Formula & Space group & System & Method & Remark & Mean atomic volume [Å3/atom] & measured \\
\hline
orthorhombic PtSi & Pnma, orthorhombic & - & PET-OMat-S (machine-learned potential) & - & 15.3 & volume = 14.95 Å³/atom (diffraction) \\
Sc$_{3}$CoC$_{4}$ & Immm, orthorhombic & -3% uniaxial strain along [100] & DFT (LDA) & - & 10.4 & unstrained Sc3CoC4 (Immm): volume = 11.11 Å³/atom (293 K, diffraction) \\
CaMnB4C4 & P4/m & - & DFT-PBEsol & - & 9.7 & - \\
MnP-type NiSi & Pnma & -0.5% uniaxial strain along [010] & GFN1-xTB (tight binding) & doubtful: it relaxed to a cell whose proportions differ from the given one's by over 8% & 13.9 & unstrained NiSi (Pnma): volume = 12.10 Å³/atom (diffraction) \\
Ga$_{3}$PAs$_{2}$ & P3m1, trigonal & - & WC & - & 22.2 & - \\
PdNiGe$_{2}$ & Pmn2$_{1}$, orthorhombic & +1.2% uniaxial strain along [010] & DFT-PBEsol & - & 14.6 & - \\
BaPbTi$_{2}$O$_{6}$ & P4/mmm, tetragonal & - & rSCAN & - & 12.4 & - \\
NbWSi$_{4}$ & C2/m, monoclinic & -1% biaxial strain in the (001) plane & CHGNet 0.3.0 (machine-learned potential) & - & 14.2 & - \\
MnRhCd2 & Fm-3m & at 6 GPa & SevenNet-0 (machine-learned potential) & - & 16.3 & - \\
MgZn3O4 & P3m1 & - & DFT-PBEsol & - & 11.8 & - \\
ordered Mg$_{0.5}$Cd$_{0.5}$Se & P3m1, trigonal & - & DFT-PBE & - & 28.4 & - \\
Sr$_{2}$PdO$_{3}$ & Immm, orthorhombic & +2% uniaxial strain along [001] & PET-OMat-S+D3(BJ) (machine-learned potential) & - & 15.2 & unstrained Sr2PdO3 (Immm): volume = 15.05 Å³/atom (diffraction) \\
ordered Cd$_{0.4}$Zn$_{0.6}$Te & R3m, rhombohedral & - & DFT (LDA) & - & 29.7 & - \\
TaTiSi2 & Pmmm & - & PET-OMat-S (machine-learned potential) & - & 15.3 & - \\
B2 CsCl & - & +1% biaxial strain in the (111) plane & PW91 & - & 37.0 & unstrained CsCl (Pm-3m): volume = 35.04 Å³/atom (diffraction) \\
InGaNSb & P3m1 & at 1.5 GPa & DFT-PBEsol & - & 21.0 & - \\